Simulation summary

1. CaEr2Te4 (P2/m): r2SCAN+rVV10 elongation of the equilibrium morphology 1.13, flatness of the Wulff construction 1.059, area fraction of the dominant facet family in the Wulff shape 54 %, area-averaged γ of the equilibrium crystal shape (ECS) 0.51 J/m2, 5 nm particle formation energy -1.560 eV per atom, Wulff crystal sphericity 0.87
2. tetragonal ZnCdMg2S4 (No. 121): a hybrid's calculation of manganese's light (HSE06 ΔSCF on r2SCAN+U's structure, scaled to measurement) Mn²⁺ emission energy 2.159 eV
3. Ca3Pt2 (R-3): r2SCAN shear modulus μ 24 GPa, elastic modulus (E) 62 GPa
4. cubic PtTi6Sb (100) (No. 200): PBEsol surface energy per unit area 1.97 J/m2
5. rhombohedral Zr6ON (No. 148): r2SCAN D_calc 6.61 g/cm3, ΔE vs. competing phases -1 meV per atom, cohesion energy 6.50 eV per atom, total density of states (TDOS) at EF 0.56 per eV per atom
6. monoclinic ZrAl48Ge11O96 (No. 12): r2SCAN E_form -2.98 eV per atom
7. W2Mo3C (P4132), no spin: r2SCAN D_calc 13.09 g/cm3, cohesion energy 6.55 eV per atom, total density of states (TDOS) at EF 0.676 per eV per atom
8. monoclinic SnHg8Mg7O16 (No. 12): r2SCANh E_form -1.58 eV per atom